Computed values

crystal & space group & theory & volume per atom [A^3/atom] & measured \\
\hline
Y$_{6}$MgCo$_{2}$ & Immm & r2SCAN meta-GGA & 26.0 & - \\
ordered MnI$_{1.5}$Br$_{1.5}$ & Pm & r2SCAN+U+rVV10 & 31.8 & - \\
Sr$_{2}$Pt$_{4}$Zn$_{3}$Ga & P$\bar{4}$m2 & r2SCAN meta-GGA & 19.5 & - \\
Rb$_{2}$Cd$_{2}$PuTe$_{4}$ & C2/m & r2SCAN+rVV10 & 35.9 & - \\
Ca$_{2}$ZnAl$_{2}$ & Immm & r2SCAN meta-GGA & 23.8 & - \\
CsHgIn$_{2}$Br$_{8}$ & R$\bar{3}$ & r2SCAN+rVV10 & 35.3 & - \\
Ti4AsTe5 & C2/m & r2SCAN meta-GGA & 24.4 & - \\
SrFe(TeO$_{3}$)$_{2}$ & C2/c & r2SCAN+U & 18.3 & - \\
Cs1 H1 O4 S1 & P2_1/c, No. 14 & r2SCAN meta-GGA & 16.4 & volume 16.31 Å³/atom (diffraction) \\
KPuI$_{4}$ & Cmc2$_{1}$ & r2SCAN+U & 49.8 & - \\
Ta2VRu & P4/mmm & r2SCAN meta-GGA & 15.6 & - \\
TaPtGa & P6$_{3}$/mmc & r2SCAN meta-GGA & 15.7 & - \\